Simulation summary

- tetragonal Fe₇Pd intermetallic (space group I4/mmm): EAM (force field) average volume per atom 12.0 Å3/atom
- rhombohedral aluminum sulfide Al₃S₂ (space group R-3m), in the unit cell of Al₃Se₂: r2SCAN average DOS within approximately ±0.2 eV of the Fermi level 0.189 states/eV per atom, elastic stiffness constant C11 71.96 GPa, elastic stiffness constant C12 19.48 GPa, elastic stiffness constant C13 24.30 GPa, elastic stiffness constant C33 -33.39 GPa, elastic stiffness constant C44 28.87 GPa
- hcp Fe (space group P63/mmc), +3% uniaxial strain along [1-100]: PBEsol average volume per atom 10.0 Å3/atom [measured: unstrained Fe (Im-3m): volume 11.77 Å³/atom (300 K, diffraction)]
- Hg4Zn2S3Te3 (space group P3m1): PBEsol (remark: without LO-TO splitting) highest-frequency Γ mode without LO–TO splitting 309 1/cm
- rhombohedral HgBe₄SSe₄ (space group R3m): r2SCAN me* 0.31 m_e
- monoclinic OsRuRh₈ intermetallic (space group P2/m), biaxially strained by -3% in the (100) plane, cell otherwise fixed: r2SCAN average in-plane stress (tensile positive) -26.84 GPa
- rhombohedral V₂Fe₂Co₃ intermetallic (space group R3m), in the unit cell of Mn₂Fe₂Co₃: PBEsol average nearest-neighbour interatomic distance 2.408 Å, V-site bond length averaged over the 12 nearest neighbours 2.513 Å
- orthorhombic Mn₂IrCo₂PdGa₂ (space group Pmmm): BEEF-vdW (remark: doubtful: it includes the strain energy of another functional's geometry) configurational energy (P-4m2 ordering taken as zero) 43.60 meV/atom
- orthorhombic BaCuZn₂ intermetallic (space group Cmcm), biaxially strained by +3% in the (100) plane, cell otherwise fixed: PET-OMat-S (machine-learned potential) energy relative to the unstrained structure 10.46 meV/atom, average in-plane stress (tensile positive) 2.256 GPa
- triclinic C₈H₁₀N₂O₆ (space group P1): r²SCAN+D3(BJ) (remark: doubtful) me* 5.29 m_e
- Ca2Zn7Al (space group P-4m2), on the lattice of Sr2Zn7Al: PBEsol+SOC calculated bandgap 0.00 eV
- rhombohedral Pb₇S₃SeTe₃ (space group R3m): r2SCAN unit-cell edge length a 4.415 Å, c-axis length 75.57 Å, density ρ 7.841 g cm⁻³, average nearest-neighbour interatomic distance 3.100 Å, min. S–1NN distance 3.014 Å, largest S–ligand distance in the first coordination shell 3.033 Å
- trigonal indium mercury gallium fluoride InHgGaF₆ (space group P312): PET-MAD-S 1.6 (machine-learned potential) elastic stiffness constant C44 8.27 GPa, Poisson's ratio from the Hill-averaged bulk and shear moduli 0.443, polycrystalline longitudinal sound velocity 2.764 km/s, speed of sound (shear waves, polycrystal) 0.882 km/s, Debye temperature derived from elastic moduli 115.9 K
- orthorhombic SnSi₄Ge₅ (space group Imm2), +4.5% [100]/[001] shear strain: r2SCAN average nearest-neighbour interatomic distance 2.415 Å, min. Sn–1NN distance 2.528 Å, largest Sn–ligand distance in the first coordination shell 2.577 Å
- rhombohedral BaCa₃Au₆Cu₂ intermetallic (space group R3m): r2SCAN average DOS within approximately ±0.4 eV of the Fermi level 0.490 states/eV per atom
- rhombohedral indium gallium magnesium oxide InGaMgO₄ (space group R3m): revTPSS (remark: doubtful) harmonic average of the effective mass of holes over crystal directions 2.770 m_e
- hexagonal MoPt₃Co₂ intermetallic (space group P-6m2): LDA (remark: doubtful: it includes the strain energy of another functional's geometry) ΔHf -0.01 eV per atom
- monoclinic Nb₃VAs₄Te₄ (space group C2): r2SCAN average DOS within approximately ±0.4 eV of the Fermi level 0.455 states/eV per atom, degree of spin polarisation around EF 27.00 %, maximum spin magnetic moment on a single atom 2.043 μ_B
- cubic barium ruthenium cadmium oxide Ba₂RuCdO₆ (space group Fm-3m): PBEsol lowest optical phonon frequency at Γ (imaginary shown as negative) -88.43 1/cm
- PtAu2AgIn2 (space group R3m): PET-OMat-S (machine-learned potential) lowest optical phonon frequency at Γ (imaginary shown as negative) 51.90 1/cm
- monoclinic Hf₂PtS₂Se₄ (space group Cm): OFR2 calculated bandgap 0.86 eV
- InGa3PSb3 (space group Amm2): rSCAN (remark: doubtful) absorption index k at 589 nm 1.166
- orthorhombic molybdenum tungsten telluride Mo₃WTe₈ (space group Imm2), -1.6% [100] uniaxial strain: rev-vdW-DF2 (remark: doubtful) harmonic average of the effective mass of holes over crystal directions 0.657 m_e
- rhombohedral Ge₄Si₃ (space group R3m): SevenNet-0 (machine-learned potential) average volume per atom 22.1 Å3/atom